| Formula | Space group | Functional | Result | experimental value |
|---|---|---|---|---|
| ThS | No. 225 | rev-vdW-DF2 | lattice parameter along the a axis 5.699 angstrom | a = 5.682 Å (diffraction) |
| Zr5Ge3 | P63/mcm | OFR2 | lattice parameter along the a axis 8.042 angstrom; c-axis lattice parameter 5.587 angstrom | a = 8.049, c = 5.613 Å (hexagonal Mn5Si3-type, powder, XRD Rietveld refinement) |
| cubic LuH2 | - | r²SCANh | lattice parameter along the a axis 5.001 angstrom | a = 5.033 Å (cubic fluorite-type, powder) |
| triclinic RuP4 | - | AM05 | lattice parameter along the a axis 4.687 angstrom; lattice parameter b 7.120 angstrom; c-axis lattice parameter 7.493 angstrom; lattice angle α 111.26 deg; β angle 90.36 deg; interaxial angle gamma 100.37 deg | a = 4.713 Å (diffraction, on the paper's own axes) |